Computed values

ordered Mo<sub>0.75</sub>W<sub>0.25</sub>S<sub>2</sub> [Imm2] | PET-OMat-S+D3(BJ) (machine-learned potential) | lowest Γ-point phonon frequency excluding acoustic modes (imaginary reported as negative): 26.31 cm⁻¹
La3Ti2FeO9 [P4/mmm] | DFT (PBEsol) | cell volume per atom: 11.6 Å³/atom
ordered Si<sub>0.5</sub>Sn<sub>0.5</sub> [F-43m], uniaxial strain ∥ [111]: +2% | rSCAN | cell volume per atom: 27.7 Å³/atom
Na2H2BiI [Pm] | DFT (PBE) | calculated smallest valence-to-conduction band gap at the same k-point: 1.036 eV
CoPtNi<sub>6</sub> [Pmm2] | PET-OMat-S (machine-learned potential) (remark: without LO-TO splitting) | highest phonon wavenumber at q = 0 (without LO–TO splitting): 271 cm⁻¹
MoS3, sheet, -0.75% uniaxial strain along a shortest lattice vector | DFT (PBE) (remark: doubtful: the cells may differ in a second way, such as a distortion that only some of them made, so their differences needn't come from the stated change) | calculated smallest valence-to-conduction band gap at the same k-point: 1.337 eV
ordered Ga<sub>0.5</sub>Al<sub>0.5</sub>P<sub>0.5</sub>Sb<sub>0.5</sub> [P3m1] | DFT (PBE) | lowest Γ-point phonon frequency excluding acoustic modes (imaginary reported as negative): 67.09 cm⁻¹
Ag<sub>2</sub>CoSnS<sub>4</sub> [Fmm2] | DFT (PBEsol) | formation energy: -0.22 eV atom⁻¹
ZrGeSiN4 [Pm] | PET-OMAD-S+D3(BJ) (machine-learned potential) | lowest Γ-point phonon frequency excluding acoustic modes (imaginary reported as negative): -79.44 cm⁻¹
TiVS<sub>4</sub> [P-3m1] | r2SCAN meta-GGA | near-Fermi-level density of states (DOS, window half-width ≈ 0.4 eV): 0.330 states/eV per atom | near-E<sub>F</sub> spin polarization: 52.01 % | maximum spin magnetic moment on a single atom: 1.102 Bohr magnetons
ordered Sn<sub>0.2</sub>Si<sub>0.8</sub>C [P3m1], uniaxial strain ∥ [11-20]: +4.5% | rSCAN | direction-averaged hole mass m<sub>h</sub> (harmonic mean): 0.588 m0
Y<sub>3</sub>TaO<sub>7</sub> [Cmcm] | PET-OMat-S+D3(BJ) (machine-learned potential) | cell volume per atom: 13.2 Å³/atom [measured: Y3TaO7 (C2221): volume 13.17 Å³/atom (diffraction)]
PtNiSi [F-43m] | vdW-DF-cx | cell volume per atom: 14.5 Å³/atom
PtCrO<sub>2</sub> [C2/m], ε = +3% along [001], all other strain components zero | DFT (PBE) | calculated VBM–CBM gap: 0.00 eV
face-centered cubic Ir | PBE+SOC | near-Fermi-level density of states (DOS, window half-width ≈ 0.2 eV): 0.955 states/eV per atom | average Fermi velocity: 7.124 10⁵ m/s
Fe<sub>2</sub>Co<sub>2</sub>Pd [I4mm], (100) biaxial strain, ε = +2.25% | DFT-LDA | magnetization M: 1.75 μB/atom